Calculated properties

According to RPBE, TiTaCo6 in #123 ([100] axis strained uniaxially by +2.4%) has a V/N of 12 Å3/atom.
According to MACE-MPA-0 (machine-learned potential), K3Re2OBr10 in #139 ([001] axis strained uniaxially by -1%) has a strain energy of 0.122 meV/atom and a uniaxial stress σ (positive in tension) of -0.114 GPa.
According to SevenNet-0 (machine-learned potential), Ce2YLuO6 in #156 has an E_f of -3.4 eV atom⁻¹.
According to AM05, KCaZrNbO6 in #216 has an E_f of -3.0 eV atom⁻¹.
According to r²SCAN, YTaO4 in #115 (remark: doubtful: it includes the strain energy of another functional's geometry) has an E_f of -3.4 eV atom⁻¹. In experiments on YTaO4 (M' monoclinic, P2/c), the formation enthalpy is -2067 kJ/mol, or -3.571 eV/atom (powder, 298 K, oxide melt solution calorimetry with literature oxide enthalpies).
According to MEAM (force field), L11 NiCu in R-3m (at 6 GPa) has a V/N of 11 Å3/atom.
At the PBEsol level, Li2MgC2O6 in #148 shows a hole conductivity effective mass (directional harmonic mean) of 3.972 m0, a C11 of 181.4 GPa, a C12 of 25.98 GPa, a C13 of 3.55 GPa and a C33 of 108.7 GPa.
At the GW (G0W0@PBEsol) level, InGaN2 in #156 ((0001) biaxial strain, ε = +2%) shows a computed VBM–CBM gap of 0.9 eV. Experimentally, In0.5Ga0.5N (alloy, wurtzite, P63mc) has a band gap of 1.75 eV (film, 295 K, optical absorption).
According to B3LYP, hexagonal La2O2S has a computed VBM–CBM gap of 4.6 eV.
At the PBEsol level, Fe2Ni2O in #65 shows a net spin moment of 1.5 Bohr magnetons per atom.
According to r²SCAN, CoRuCu4 in P4/mmm has a net spin moment of 0.7 Bohr magnetons per atom.
At the PBE level, LiAuO in #70 ([100] axis strained uniaxially by -1.5%) shows a strain energy of 0.735 meV/atom and a uniaxial stress σ (positive in tension) of -1.179 GPa.
At the LDA level, Ba2ZrTiO6 in #123 ([001] axis strained uniaxially by +4.5%) shows a V/N of 14 Å3/atom.
At the r²SCAN level, MoAs in #109 shows a computed VBM–CBM gap of 0.0 eV.
According to PBEsol, IrWO5 in #38 has an elastic-constant Debye temperature T_D of 467.7 K.
At the AM05 level, MgZnO2 in P3m1 (-2.4% biaxial strain in the (0001) plane) shows a V/N of 12 Å3/atom.
According to vdW-DF-cx, CdZnSSe in #160 has a V/N of 24 Å3/atom.
At the PBE+U level, Co2In2O5 in #194 shows a unit cell dimension a of 3.497 Å and a lattice parameter c of 22.75 Å.
At the PBEsol level, HfZrO4 in #7 shows a V/N of 11 Å3/atom.
At the PBEsol level, Sr2Cu2SiGe in Pmm2 (-1% biaxial strain in the (001) plane) shows a unit cell dimension a of 4.069 Å, a cell length b of 4.561 Å, a lattice parameter c of 7.189 Å, a density ρ of 5.016 g/cm³, an average nearest-neighbor distance ⟨d_NN⟩ of 2.661 Å and a minimum first-shell coordination distance d_min of Sr of 3.261 Å.
At the PW91 level, CuAu-ordered InGaSb2 in P-4m2 shows a lowest zone-center optical phonon frequency (negative if imaginary) of 42.93 1/cm.
According to PBE+D3(BJ), Zr4SSe6Te in #156 has a unit cell dimension a of 3.732 Å, a lattice parameter c of 24.36 Å, a density ρ of 5.642 g/cm³, an average nearest-neighbor distance ⟨d_NN⟩ of 2.679 Å, a minimum first-shell coordination distance d_min of S of 2.560 Å and a largest S–ligand distance in the first coordination shell of 2.560 Å.
At the PW91 level, CsNa2 in #194 shows a V/N of 54 Å3/atom.
According to PBE, SnSi3C2Ge2 in #6 has a near-Fermi-level density of states (DOS, window half-width ≈ 0.2 eV) of 0.258 states/eV per atom.